monoclinic Sr₂AlInSn₃ (C2/m), SL with (m, n) = (2, 2) / DFT-PBEsol / ΔHf: -0.42 eV atom⁻¹
Ba2HFI2 (P21/m), 2 + 2 superlattice / DFT (LDA) / average electron effective mass: 0.48 m_0
orthorhombic Nb₄Co₄InGa (Pmc2₁), SL with (m, n) = (2, 2) / DFT-PBEsol / electronic density of states near the Fermi level (within about 0.4 eV): 0.660 states/eV per atom
cubic inverse perovskite Sr₃SiO / hybrid DFT (HSE06) / computed energy gap: 0.29 eV [observed: Sr3SiO (Pnma): band gap = 0.84 eV (powder, diffuse reflectance)]
tetragonal WRh₂Ni (I4/mmm) / PET-OMat-S (machine-learned potential) / Voigt–Reuss–Hill shear modulus: 124.6 GPa / modulus of elasticity (Hill average): 323.9 GPa / stiffness matrix element C11: 370.8 GPa / stiffness matrix element C12: 201.2 GPa / stiffness matrix element C13: 220.5 GPa / stiffness matrix element C33: 409.4 GPa
α-stannous oxide (P4/nmm) / rev-vdW-DF2 / computed energy gap: 0.21 eV [observed: band gap = 0.7 eV (indirect, optical absorption)]
Ti₂GaC MAX phase (P6₃/mmc) / DFT (r2SCAN) / electronic density of states near the Fermi level (within about 0.4 eV): 0.358 states/eV per atom
orthorhombic Zr₃SiC (Cmcm) / DFT (r2SCAN) / volume: 17.3 Å³/atom
tetragonal Fe₂RuRhPt₂ (P4mm), SL with (m, n) = (2, 2) / DFT (r2SCAN) (remark: doubtful) / computed energy gap: 0.00 eV
triclinic Th₂SnPbS₆ (P1̄), SL with (m, n) = (2, 2) / DFT (r2SCAN) / ΔHf: -1.57 eV atom⁻¹
Co2HfSiGe (I4mm), 3 + 3 superlattice / DFT (r2SCAN) / ΔHf: -0.53 eV atom⁻¹
hexagonal LaCo (P6₃/mmc) / PBEsol+DMFT / maximum long-time d-shell magnetic moment in the paramagnetic phase: 0.435 μB / maximum short-time (τ = 0) d-shell moment: 1.472 μB / mass enhancement factor: 1.770
NbAs2 (C2/m) / DFT-PBEsol / ΔHf: -0.59 eV atom⁻¹
trigonal NaCuClI (P3m1) / r2SCAN+D4 (remark: doubtful) / hole conductivity effective mass (directional harmonic mean): 0.765 m_0
tetragonal GeSeS (P4̄m2), SL with (m, n) = (2, 2) / DFT (LDA) / ΔHf: -0.27 eV atom⁻¹
monoclinic KInSb (C2/m) / hybrid DFT (HSE06) / computed energy gap: 0.51 eV